Simulation summary

When the sodium calcium gallium phosphide NaCaGa3P4 (Pmm2) is calculated with r²SCAN, the bulk modulus B is 70 GPa. When intermetallic Pr8YGa (P4/mmm) is calculated with GGA-PBEsol, the lowest optical phonon frequency at Γ is 28 cm-1, the ω_max(Γ) without LO-TO splitting is 129 cm-1 and the in-phase vibration frequency of Y and its periodic replicas is 90 cm-1. We ran r²SCAN on O9 S2 Sb2 (P4_12_12) and found that its V/N is 14.8 A^3/atom. As measured, it has a volume of 14.23 Å³/atom (diffraction). We ran HSE06 on the radium gallium nitride Ra3GaN3 (P6_3/m) and found that its calculated minimum direct energy gap is 0.59 eV. We ran r²SCAN, from the Fermi surface on Cu3GaSe4 (Pmn21) and found that its directionally averaged Drude plasma energy is 2.86 eV. When Sb2S3 (R-3m) is calculated with PBEsol, on the structure from r²SCAN+rVV10, of the electrons alone, at long wavelengths, the n (PBEsol) is 4.245 and the birefringence Δn calculated with PBEsol is 1.277. In the lab, Sb2S3 (amorphous) shows a refractive index of 2.943 (at 800 nm, ellipsometry). In the lab, Sb2S3 (stibnite, Pnma) shows a size of the birefringence of 0.22 (single crystal, at 656 nm, difference of two measured principal indices). When chalcopyrite copper gallium disulfide (carriers: both) is calculated with a thermal average over PBEsol's bands (fitted to HSE06's, with spin-orbit coupling), the hole conductivity effective mass (HSE06 bands) is 0.883 m_0. We ran r²SCAN on the barium indium germanide Ba3In2Ge4 (P31m) and found that its V/N is 30.5 A^3/atom. We ran r²SCAN on the Al2 As4 Hg1 Si1(110) surface (Pmn2_1) and found that its valence band maximum below the vacuum level is 5.36 eV. We ran HSE06 on h-magnesia and found that its calculated minimum direct energy gap is 5.05 eV. In experiments on MgO (Fm-3m), the band gap is 7.8 eV (direct). When Ca2(O2)Cl2 (C2/m) is calculated with the Bethe-Salpeter equation for an X-ray absorption spectrum (on r²SCAN's bands), the O K-edge XANES first-peak cross section (BSE) is 5.25 Mb. When As4 Ga1 Ge2 Li1 (I-42m) is calculated with r²SCAN, the bulk modulus B is 58 GPa. When Al2Ti2SnSi2O13 (P312) (temperature: 300, mass of: Sn, mass: 47.9) is calculated with Boltzmann equation in r²SCAN, with Sn's mass set to 47.9, the relative coherence contribution to the lattice thermal conductivity at 300 K (BTE, r2SCAN, one element's mass changed) is 3.00 %, the four-phonon contribution to the total scattering rate of heat-carrying phonons at 300 K with one element's mass modified (BTE, r2SCAN) is 3.0 %, the phonon MFP at 50% κL accumulation at 300 K from the r2SCAN BTE with the atomic mass of one element modified is 114.1 nm, the lattice thermal conductivity along the a axis at 300 K from the Boltzmann transport equation in r2SCAN with the atomic mass of one element changed is 18.02 W/(m K), the κl,b (300 K, BTE, r2SCAN, mass substitution on one element) is 18.02 W/(m K) and the c-axis lattice thermal conductivity at 300 K from the Boltzmann transport equation in r2SCAN with the atomic mass of one element altered is 11.85 W/(m K). We ran r²SCAN on intermetallic Pt2Au4Ga (P4/mmm) and found that its ρ is 18.09 g/cm3, its energy relative to competing phases is 27 meV atom⁻¹, its cohesive energy is 4.18 eV/atom and its electronic density of states at the Fermi level N(EF) is 0.26 per eV per atom. We ran HSE06 on Hf1 N1 O3 Ta1 (P2_1) and found that its V/N is 11.1 A^3/atom. When Si1 Te1 W1 (P4/nmm) is calculated with r²SCAN+D4, the modulus of rigidity is 37 GPa and the modulus of elasticity in tension is 93 GPa. When F10 Nb1 Sb1 (P-1) is calculated with r²SCAN+rVV10, the V/N is 14.2 A^3/atom. When F10 Nb1 Sb1 (P-1) is measured, the volume is 15.69 Å³/atom (diffraction). When the spinel dilithium molybdate(210) surface is calculated with GGA-PBEsol (remark: perhaps lowered by a distortion), the specific surface energy is 0.50 J/m². We ran Boltzmann equation in PET-MAD, on a structure that the potential relaxed and DFT didn't on the strontium cadmium silicide SrCdSi (F-43m) (temperature: 300) and found that its mean lattice thermal conductivity κL at 300 K (BTE, machine learning potential) is 1.67 W/(m K), its lattice thermal conductivity (LTC) along the highest-LTC direction, MLFF-based BTE, 300 K is 1.67 W/(m K), its phonon thermal conductivity κph in the direction where it is lowest, from the Boltzmann equation with an ML potential at 300 K is 1.67 W/(m K), its ratio of largest to smallest principal lattice thermal conductivity at 300 K from the phonon Boltzmann equation with a machine-learnt potential is 1.00, its mean phonon thermal conductivity κph at 300 K for isotopically pure material (Boltzmann transport, machine-learned force field) is 1.69 W/(m K) and its average phonon broadening relative to mode frequency at 300 K from the BTE with a machine-learning force field is 4.67 %. We ran HSE06 on the indium tin oxide In2SnO5 (Pnma) and found that its magnetic moment per atom is 0.00 μB per atom. We ran GGA-PBEsol on L10 CoPt and found that its ρel-ph (T = 300 K, lowest-resistivity direction) is 3.62 micro-ohm cm, its average phonon-limited current spin polarization is 69 %, its abs(mean current spin polarization), e–ph scattering only is 69 % and its largest phonon-limited transport spin polarisation along any direction is 72 %. When the C5 Ge1 Si4(100) surface (I-4m2) is calculated with r²SCAN, the specific surface energy is 3.08 J/m². We ran r²SCAN on the platinum hafnium oxide Pt2HfO6 (Pmn2_1) and found that its ΔEf is -1.66 eV/atom. When the lead bismuth manganese oxide PbBiMnO4 (P-42_1c) is calculated with r²SCAN+U, the V/N is 16.1 A^3/atom. When B1 C5 Cs1 (P-6m2) is calculated with HSE06, the magnetic moment per atom is 0.00 μB per atom. When yttrium titanium tantalum oxide (YTiTaO6) (Pna2_1) is calculated with r²SCAN, the ρ is 6.52 g/cm3 and the energy relative to competing phases is -10 meV atom⁻¹. When selenium oxydifluoride (SeOF2) (Pca2_1) is calculated with HSE06, the calculated Eg is 5.54 eV. We ran r²SCAN on Al2Ti2GeO9 (R-3c) and found that its magnetic moment per atom is 0.00 μB per atom. When KNaLiAs (R3m) is calculated with GGA-PBEsol, the magnetic moment per atom is 0.00 μB per atom. We ran r²SCAN+rVV10 on the (001) surface of B9C2N9 (P1) and found that its specific surface energy is 0.21 J/m². When Ga1 Ge1 N3 Zn1 (Cm) is calculated with r²SCAN, the ρ is 6.08 g/cm3, the energy relative to competing phases is 29 meV atom⁻¹ and the cohesive energy is 4.17 eV/atom. When a (100)-oriented surface of beryllium aluminum selenide BeAl2Se4 (I-4) is calculated with r²SCAN+rVV10, the valence band maximum below the vacuum level is 6.08 eV.